Crystal	Space group	System	experiment	Functional	Remark	Result
Ti2N2O	Cmc21	(010) surface plane, 9.1 Å film	-	PW91	-	CBM depth below vacuum 2.41 eV
NbAlTe4	P2/m	2D sheet, 1 layer	-	SCAN	-	theoretical bandgap 0.00 eV
gallium phosphate	I-4	-	GaPO4 (P3121): volume = 12.60 Å³/atom (173 K, diffraction)	PBE	-	atomic volume 15.6 Å3/atom
ordered LiCl0.5I0.5	R-3m	neutral I-on-Cl antisite defect (I(Cl)), 28-atom cell, from the pure elements	-	RPBE	doubtful: it includes the strain energy of another functional's geometry	formation energy E_f 1.29 eV
CeLaB4C4	P4/m	-	-	PBEsol	doubtful	density of states within about 0.4 eV of the Fermi energy 0.464 states/eV per atom
GeSn2S3Se3	Cm	2D sheet, 1 layer	-	LDA	-	orientationally averaged effective hole mass (harmonic average) 0.544 mₑ
CdGeBrCl5	-	2D sheet	-	PBE	-	conduction-band effective mass 2.48 mₑ
ullmannite (nickel antimony sulfide)	-	Sb-site Pb (Pb(Sb)), 12.5% Pb	-	PBEsol	-	density of states within about 0.4 eV of the Fermi energy 0.458 states/eV per atom
GeSiO4	Pmn21	(100) surface, 8.3 Å film	-	PBE+D3	-	theoretical minimum direct energy gap 1.142 eV
SnGeBi4Te8	C2/m	sheet, 2 layers	-	LDA	-	CBM depth below vacuum 4.64 eV
Ti2SnS6	P-3m1	S-site Bi (Bi(S)) (site 1 of 3), 16.7% Bi	-	PBE0	-	theoretical HOMO-LUMO energy gap ΔEHL 0.000 eV
InAg	-	(100) surface slab, about 7 Å thick (on the ordered crystal's own axes), with Sn for the outermost In	-	rev-vdW-DF2	doubtful: this method may have relaxed the cell to another structure than the given one	E_vac − EF 4.14 eV
CdMg2Ca2O5	Immm	-	-	rSCAN	doubtful: it includes the strain energy of another functional's geometry	excess enthalpy over a mechanical mixture of Immm Mg4CdO5 and Immm Ca4CdO5 46.05 meV atom⁻¹
hexagonal diplatinum silicide	-	(10-10) surface plane, 11.2 Å film	-	vdW-DF2	-	density of states within about 0.2 eV of the Fermi energy 0.280 states/eV per atom
ordered GaTe0.5Se0.5	R3m	2D sheet, 1 layer	-	LDA	doubtful	CBM depth below vacuum 3.98 eV
Ag2Y	I4/mmm	(100) surface plane, 7.3 Å film	-	PW91	-	E_vac − EF 3.39 eV
orthorhombic dicalcium stannide	-	(001) surface plane, 9.6 Å film	-	optB88-vdW	-	E_vac − EF 3.15 eV
magnesium silicide	Fm-3m	-	Debye temperature = 450 K (300 K)	MACE-MPA-0+D3(BJ) (machine-learned potential)	-	vL (polycrystal) 7.018 km/s; S-wave velocity of the polycrystalline material 4.130 km/s; Debye temperature (elastic) 499.9 K
Mo2WSi6	C222	-	-	PBEsol	without LO-TO splitting	highest Γ-point phonon frequency 421 1/cm
Cd2EuAs2	P-3m1	(0001) surface plane, 14.2 Å film	-	PBEsol	doubtful	density of states within about 0.2 eV of the Fermi energy 0.301 states/eV per atom; DOS spin polarization near EF 89.22 %
TiSeTe	-	sheet	-	HSEsol	doubtful	ionization energy 5.61 eV
PbZnO2	P4mm	sheet, 1 layer	-	PBE	-	orientationally averaged effective hole mass (harmonic average) 0.544 mₑ
Sr3HfTi2O9	Cmmm	Bi substituting for Ti, 1 in 4	-	PBE	-	net spin magnetization integrated over the cell 1 μ_B; maximum local spin moment 0.356 μ_B
SnHf2S3Se3	-	Se-site Te (Te(Se)) (site 3 of 3) in a sheet, 1 in 9	-	SCAN	-	theoretical max. energy gap near EF 0.528 eV; theoretical HOMO-LUMO energy gap ΔEHL 0.528 eV
ordered Na0.5Li1.5CrO4	C2/m	-	-	PBEsol	-	ΔHf -2.04 eV per atom
zinc metasilicate	C2/m	-	ZnSiO3 (C2/c): volume = 11.05 Å³/atom (diffraction)	PBEsol	-	atomic volume 9.5 Å3/atom
ordered Zr0.5Ti0.5S2	P-3m1	neutral native S interstitial (S(i)), under +1% of biaxial strain in the (0001) plane, 24-atom cell, from the pure elements	-	rev-vdW-DF2	doubtful: it includes the strain energy of another functional's geometry	formation energy E_f 1.18 eV
AlZnScO4	R3m	(11-20) surface plane, 8.0 Å film	-	HSE06	-	ionization energy 6.99 eV
CaF2-type platinum dialuminide	-	(111) surface plane, 10.2 Å film	-	revPBE	-	surface energy per unit area 1.14 J/m²
ordered In0.4Ga0.4Al0.2P	R3m	-	-	LDA	-	orientationally averaged effective hole mass (harmonic average) 0.206 mₑ
Bi2Sb2SeTe5	Cm	-	-	PBE+D3(BJ)	-	mean interlayer distance 9.950 angstrom
Sb2Se2Te	R-3m	2D sheet, 1 layer	-	PBE+D3	-	CBM depth below vacuum 4.69 eV